KMnMoO4F (C2/c, monoclinic) | r²SCAN | bulk modulus 46 GPa
Mn4NiIr2Ga (I-4m2, tetragonal), (114) slab | r²SCAN | surface energy 1.81 J/m²
MnV4Te4 (Cm, monoclinic), (001) slab | r2SCAN+rVV10 | surface energy 0.50 J/m²
WOI2 (R-3, rhombohedral) | r2SCAN+rVV10 (remark: the magnetic order is undecided) | net moment 0.08 μB per atom
LiMnSe2 (Pnnm) | r²SCAN | shear modulus 29 GPa | Young's modulus 72 GPa
InRuO4 (I41md) | r²SCAN | density 6.58 g/cm³ | energy above competing phases 32 meV/atom | cohesive energy 4.68 eV/atom
iridium diselenide (P-3m1, trigonal) | r²SCAN | net moment 0.00 μB per atom
SrCuIn5 (I-4m2, tetragonal) | r²SCAN | volume 25.7 Å³ per atom
NbMn2 (I4/mmm, tetragonal), double counting: fixed, bands: r2scan, kelvin: 600 | r2SCAN+DMFT at 600 K with a fixed double counting | magnetic ions' share of the states at the poorer edge of the gap by DMFT, taken as 0 if there is no gap or a wide band sets it 0.00 %
NiMo2N3 (P6_3/mmc, hexagonal), double counting: fixed, bands: r2scan, kelvin: 600 | r2SCAN+DMFT at 600 K with a fixed double counting | magnetic ions' share of the states at the poorer edge of the gap by DMFT, taken as 0 if there is no gap or a wide band sets it 0.00 %
AuHfTiO5 (Pmmn, orthorhombic) | r2SCAN+U | volume 11.6 Å³ per atom
Co2O(AsO4) (C2/c) | r2SCAN+U | volume 11.6 Å³ per atom
AlGeTaO6 (P2/c) | r2SCAN+U | energy of formation -2.78 eV per atom
AgV2O5 (Pna2_1, orthorhombic) | r2SCAN+U | volume 13.6 Å³ per atom
trititanium pentoxide (Cmc2_1, orthorhombic) | r2SCAN+U | largest atomic moment 0.66 μB | magnetisation 0.00 T | lead of parallel spins over the best other order -6 meV per magnetic atom
Mn2FeMoO6 (Pna2_1, orthorhombic) | r2SCAN+U | net moment 0.10 μB per atom
Bi2ZnFeTe5 (P-3m1, trigonal) | HSE06+D3 | energy of formation -0.31 eV per atom
MgScTiS4 (Pm, monoclinic) | r²SCAN | volume 20.7 Å³ per atom
Ag3PdGaO4 (P2/m, monoclinic) | r²SCAN | energy of formation -0.81 eV per atom
BiSb2S5 (R-3m, rhombohedral) | r2SCAN+rVV10 (remark: the magnetic order is undecided) | largest atomic moment 0.07 μB | magnetisation 0.01 T | size of the spin polarisation at Fermi level 5 % | lead of parallel spins over the best other order 1 meV per magnetic atom
CoSbF6 (P-3, trigonal) | r2SCAN+U+rVV10 | volume 13.6 Å³ per atom
iron monoaluminide (P4/mmm, tetragonal) | r2SCAN+rVV10 | largest atomic moment 2.23 μB | magnetisation 0.00 T | size of the spin polarisation at Fermi level 0.00 % | lead of parallel spins over the best other order -165.5 meV per magnetic atom [expt.: FeAl (Pm-3m): ordered moment = 0 μB (for Fe)]
nickel orthotellurate (R3, rhombohedral) | r2SCAN+U | density 6.36 g/cm³ | energy above competing phases -39 meV/atom
HfTi2S6 (P-31m, trigonal) | r2SCAN+rVV10 | share of the positive part of the expansion at 300 K that modes with a negative Grüneisen parameter cancel, by r2SCAN 0.00 % | lowest thermal expansion in any direction at 300 K by r2SCAN 13.5 10⁻⁶/K | highest thermal expansion in any direction at 300 K by r2SCAN 23.9 10⁻⁶/K
Ba2Zn4Mn2As2Te5 (I-4m2, tetragonal), (101) slab | r2SCAN+rVV10 (remark: may be polar) | surface energy 0.73 J/m²
LiAgBeSiS4 (I-4, tetragonal) | r2SCANh | theoretical least direct gap 3.94 eV | theoretical band gap with spin-orbit coupling 3.48 eV | density 3.16 g/cm³ | energy above competing phases -2 meV/atom
Cu3Be2O5 (P-4m2, tetragonal) | r2SCAN+U | energy of formation -1.68 eV per atom
Li5Cd2In2Bi5 (C2/m, monoclinic), (60-1) slab | r2SCAN+rVV10 | work function 3.97 eV
Mn2BiSb (Pnma, orthorhombic) | r2SCAN with spin-orbit coupling in second variation | orbital moment of the most magnetic atom in r2SCAN 0.041 μB
Na2CuO2 (Cmc2_1, orthorhombic) | r2SCAN+U | largest atomic moment 0.62 μB | magnetisation 0.00 T | lead of parallel spins over the best other order -7 meV per magnetic atom
CaC2As2 (P-1, triclinic) | r²SCAN | energy of formation -0.46 eV per atom
CaMgRh2O5 (Cmcm, orthorhombic) | r²SCAN | density 6.07 g/cm³ | energy above competing phases 65 meV/atom | cohesive energy 5.10 eV/atom